Computed values

hexagonal TbInO3 (P63cm, #185), structure from r2SCAN relaxation by r2SCANh (remark: 4f levels left out) -> calculated band gap 3.35 eV
2-MnP4 (P-1), on the r2SCAN structure by HISS -> calculated band gap 2.01 eV; vs measured: MnP4 (monoclinic 8-layer (8L), C2/c): band gap 0.28 eV (single crystal, thermal gap, twice the resistivity activation energy, resistivity vs temperature)
orthorhombic CsSmCdSe3 (Cmcm, #63), lattice parameters and atomic positions from r2SCAN+rVV10 by DFT-HSE06 (remark: 4f levels left out) -> calculated band gap 3.04 eV; vs measured: band gap 2.47 eV (single crystal, (010) face)
Bi2Hg3S2Cl8 (C2/m), on the r2SCAN+rVV10 structure by an optimally tuned hybrid with spin-orbit coupling -> calculated band gap 4.19 eV; vs measured: band gap 3.26 eV (optical measurement)
Ca(OH)2 (P-3m1) by HSE06+D3 -> calculated band gap 6.18 eV
monoclinic TlGaSe2 by PBE0 -> calculated band gap 2.76 eV; vs measured: band gap 1.95 eV (monoclinic, indirect)
triclinic CsCuS6 (P-1, #2), lattice parameters and atomic positions from r2SCAN+rVV10 by PBE0 -> calculated band gap 2.58 eV; vs measured: band gap 2.2 eV
MgAl2O4 spinel (Fd-3m), on the r2SCAN structure by r2SCANh -> calculated band gap 7.08 eV